Calculated properties

According to PET-OMAD-S (machine-learned potential), TlBiSTe in R3m has a lowest optical-branch frequency at the BZ center (negative for an imaginary mode) of 45.46 1/cm. According to r²SCAN+rVV10, Ti2SSeTe2 in P3m1 (-2.4% biaxial strain parallel to (0001)) has a lowest optical-branch frequency at the BZ center (negative for an imaginary mode) of 23.82 1/cm. According to AM05, Sc6Bi2SbS3 in C2/m has an E_f of -1.34 eV per atom. According to hybrid DFT (HSE06), beta-cristobalite-type GeO2 in I-42d (uniaxial strain ∥ [001]: +1.2%) has a cell parameter a of 5.093 angstrom, a lattice parameter c of 7.678 angstrom, a ρ of 3.489 g/cc, an average nearest-neighbor distance ⟨d_NN⟩ of 1.738 angstrom, a shortest bond length from O to its first coordination sphere of 1.738 angstrom and a first-shell O bond distance (max.) of 1.738 angstrom. Measurements on unstrained GeO2 (amorphous) find a density of 3.62 g/cm³. According to evGW0@r²SCAN, BeCd2Te3 in P3m1 (+1.2% biaxial strain parallel to (0001)) has a calculated energy gap of 2.19 eV. According to WC, ordered CaS0.5Te0.5 in P4/mmm has a calculated min. direct gap of 1.687 eV. According to HSE12s, RuPt3 in Pmmm has an average DOS within approximately ±0.2 eV of the Fermi level of 0.879 states/eV per atom and a mean magnitude of the group velocity on the Fermi surface of 4.286 10⁵ m/s. According to DFT (LDA), HgF in I4/mmm (pressure: 8 GPa) (remark: doubtful: it relaxed to a cell whose proportions differ from the given one's by over 8%) has an atomic volume of 14.7 Å³/atom. Experiment gives HgF (I4/mmm) at ambient pressure a volume of 18.25 Å³/atom (diffraction). At the vdW-DF level, RhCu2Al in P4/mmm shows an average DOS within approximately ±0.2 eV of the Fermi level of 0.275 states/eV per atom and a mean magnitude of the group velocity on the Fermi surface of 6.551 10⁵ m/s. At the DFT (r2SCAN) level, Ta5V in Cmmm shows an EPC constant λ of 1.138 and a mean free path of electrons at room temperature of 2.398 nm. At the DFT (LDA) level, SrMgPtGe2 in I-4m2 (+2.25% biaxial strain parallel to (001), zero out-of-plane strain) shows an average DOS within approximately ±0.2 eV of the Fermi level of 0.380 states/eV per atom. According to vdW-DF-cx, ordered Sn0.125Ge0.25Si0.625 in P3m1 has an atomic volume of 22.5 Å³/atom.